DFT results

Q: What does vdW-DF2 give for Ge2SSe [I41/amd] (at 2 GPa)?
A: The calculated smallest direct gap is 0.403 eV.
Experimentally, Ge2SSe (alloy, Pnma) at ambient pressure has a smallest direct gap of 1.38 eV (polarised absorption and photoreflectance).

Q: What does HSE06+D3(BJ) give for Mg2SCl2 [R-3m]?
A: The calculated smallest direct gap is 5.471 eV.

Q: What does r2SCAN0 give for TlRhF₆ [R3̄]?
A: The calculated smallest direct gap is 4.467 eV.

Task: estimate the HSE06 result for Ga4AsP3 [I-42m].
Answer: calculated smallest direct gap 2.197 eV

Q: What does optB88-vdW give for Na2CuAg3Cl6 [C2] (-2.4% biaxial strain in the (100) plane)?
A: The calculated smallest direct gap is 0.962 eV.

Q: What does LDA give for ZnScTlSSe₃ [P1]?
A: The calculated smallest direct gap is 1.055 eV.

Task: estimate the HSE12 result for Mg₂SiO₄ [P3̄m1] (uniaxial strain ε = +1.2% along [11̄00]).
Answer: calculated smallest direct gap 7.160 eV
When unstrained Mg2SiO4 (forsterite, Pnma) is measured, the optical gap is 7.5 eV (single crystal, onset of absorption, possibly excitonic, band gap may be higher, optical transmission).

Task: estimate the HSE06 result for Pb₄S₂SeTe [P4mm].
Answer: calculated smallest direct gap 0.915 eV